Simulation summary

| Compound | Symmetry | Method | Volume [Å³/atom] | experiment |
|---|---|---|---|---|
| Mo4O11 | Pc | r2SCAN+U | 15.4 | Mo4O11 (Pna21): volume 15.03 Å³/atom (diffraction) |
| Tl2ZrSe3 | P2_1/m | DFT-r2SCAN | 28.8 | - |
| Ge3Te4 | R-3m | optB86b-vdW | 27.4 | - |
| Cu2MnI4 | I-42m | r2SCAN+U | 32.7 | - |
| hexagonal InGaO3 | P6_3/mmc | DFT-HSE06 | 11.5 | volume 11.42 Å³/atom (diffraction) |
| Be2PN3 | Cmc21 | r2SCAN+rVV10 | 7.8 | - |
| HfIrZn | Pnma | DFT-r2SCAN | 16.8 | - |
| Fe6SiB2 | Immm | DFT-r2SCAN | 10.0 | - |
| TeF4 | P2_12_12_1 | r2SCAN+rVV10 | 14.2 | volume 16.07 Å³/atom (diffraction) |
| Fe4Zn5 | I4/mmm | DFT-r2SCAN | 12.8 | - |
| Na2Sn2S5 | C2/c | r2SCAN+rVV10 | 23.5 | - |
| hexagonal Ge2Sb2Te5 | - | r2SCAN+D4 | 30.1 | - |
| HfZr2Ni | Cmcm | DFT-r2SCAN | 19.6 | - |
| Ca2Cd3Sn6 | Cmcm | DFT-r2SCAN | 27.3 | - |
| RbKS | F-43m | r2SCAN+rVV10 | 35.8 | - |
| Ni2HfSi | Pnma | DFT-r2SCAN | 13.3 | - |
| Nd2ThSi4 | Immm | DFT-r2SCAN | 22.5 | - |
| Hf2Pt3Cu | P4mm | DFT-r2SCAN | 16.6 | - |
| LiCa2Si2 | C2/m | DFT-r2SCAN | 22.4 | - |
| orthorhombic LaBO3 | - | DFT-r2SCAN | 12.4 | volume 12.52 Å³/atom (diffraction) |
| Fe14GaSi | P4/mmm | DFT-r2SCAN | 12.0 | - |
| 4H-BaMnO3 | - | r2SCAN+U | 12.7 | BaMnO3 (R-3m): volume 12.93 Å³/atom (diffraction) |
| Fe3Ir2 | I4/mmm | DFT-r2SCAN | 13.2 | - |
| NbFeB2 | Pnma | DFT-r2SCAN | 9.8 | - |